Computed values

## cubic perovskite KSnI₃
r2SCAN meta-GGA results
volume: 48.0 Å³ per atom

## trigonal LaLuO₃ (P3m1), -0.8% [0001] uniaxial strain
WC results
computed smallest direct gap: 4.279 eV
experiment: unstrained LaLuO3 (perovskite, Pnma): optical gap = 5.6 eV

## trigonal FeNi₅ (P3̄m1), P = 4 GPa
DFT (PBE) results
volume: 10.8 Å³ per atom

## rhombohedral ordered Sn₀.₇₅Si₀.₂₅ (R3m)
SevenNet-l3i5 (machine-learned potential) results
volume: 31.8 Å³ per atom

## tetragonal SrAl₂PbO₆ (P4/mmm)
r2SCAN meta-GGA results
lattice constant a: 3.788 Å
lattice constant c: 7.479 Å
density: 6.882 g/cm³
mean distance to the nearest neighbour: 2.034 Å

## willemite-II Si₃N₄ (I4̄3d), -3% equibiaxial strain in (110)
GFN1-xTB (tight binding) results
volume: 10.0 Å³ per atom
experiment: unstrained Si3N4 (P63/m): volume = 10.42 Å³/atom (diffraction)

## WSe₂, isolated sheet, biaxial in-plane strain ε = +1%
r2SCAN meta-GGA results
energy relative to the unstrained cell: 2.945 meV/atom
mean in-plane stress, positive in tension: 1.510 N/m

## triclinic SnSiGeO₆ (P1), (001)-plane biaxial strain: -4.5%, cell clamped out of plane
DFT (PBE) results
electron effective mass: 0.46 electron masses

## tetragonal ordered Ga₀.₈Al₀.₂N (I4̄m2), +1.5% equibiaxial strain in (100)
DFT (PBE) results
lattice constant c: 22.90 Å
density: 5.290 g/cm³
mean distance to the nearest neighbour: 1.960 Å
shortest distance from N to its first shell of neighbours: 1.919 Å
longest distance from N to its first shell of neighbours: 1.996 Å
strain normal to the (100) plane: -0.713 %

## orthorhombic WHfSi₂O₈ (Imm2), +1% equibiaxial strain in (001)
r2SCAN meta-GGA results
volume: 9.9 Å³ per atom

## orthorhombic Ge₇C (Amm2)
r2SCAN meta-GGA results
density: 5.405 g/cm³
mean distance to the nearest neighbour: 2.241 Å
lattice constant a: 3.834 Å
lattice constant b: 7.668 Å
lattice constant c: 10.88 Å
mean distance from the C site to its 4 nearest neighbours: 2.164 Å

## trigonal Zn₃STe₂ (P3m1)
PET-OMAD-S+D3(BJ) (machine-learned potential) results
remark: without LO-TO splitting
highest zone-center phonon: 314 cm⁻¹

## tetragonal TaAs (I4₁md), (110)-plane biaxial strain: +3%, cell clamped out of plane
DFT (PBEsol) results
lowest optical phonon at the zone centre (negative if imaginary): 112.6 cm⁻¹

## Bi3SbTe6 (R3m)
revPBE+D3(BJ) results
computed smallest direct gap: 0.190 eV

## trigonal B₆NP₃Sb₂ (P3m1)
r2SCAN meta-GGA results
volume: 12.9 Å³ per atom

## orthorhombic RuNiGe₂ (Pmc2₁), +1.2% equibiaxial strain in (001)
LAK results
density of states within about 0.2 eV of the Fermi level: 0.219 states/eV per atom

## rhombohedral CoAl (R3̄m)
LAK results
density of states within about 0.2 eV of the Fermi level: 0.495 states/eV per atom
mean Fermi velocity: 4.718 10⁵ m/s
spin polarisation near the Fermi level: -42.74 %
largest spin moment on one atom: 1.562 μB

## AgHgI₂, isolated sheet
DFT (PBE) results
computed band gap: 0.00 eV

## monoclinic Mg₆As₂BiSb (C2)
SevenNet-l3i5 (machine-learned potential) results
energy relative to the Fmm2 order: -1.021 meV/atom

## hexagonal TmErCo₁₂P₇ (P6̄)
DFT (PBE) results
formation energy: -0.82 eV per atom

## hexagonal Li₆NAs (P6̄m2)
DFT (PBEsol) results
density: 2.215 g/cm³
mean distance to the nearest neighbour: 2.195 Å
lattice constant a: 4.014 Å
lattice constant c: 7.015 Å
mean distance from the As site to its 5 nearest neighbours: 2.361 Å

## In6Ga2Te7S (Amm2), at 3 GPa
HSE06 hybrid DFT results
remark: doubtful: the step to a band edge, which was taken from another method's bands, may not hold here
computed band gap: 0.00 eV

## trigonal TaNb₂TiCo₈ (P3m1)
DFT (PBE) results
density of states within about 0.4 eV of the Fermi level: 1.480 states/eV per atom
spin polarisation near the Fermi level: -9.96 %
largest spin moment on one atom: 0.889 μB

## tetragonal Be₂RuPt (P4/mmm), +1.2% shear deformation between [100] and [001]
PET-OMAD-S (machine-learned potential) results
lowest optical phonon at the zone centre (negative if imaginary): 110.5 cm⁻¹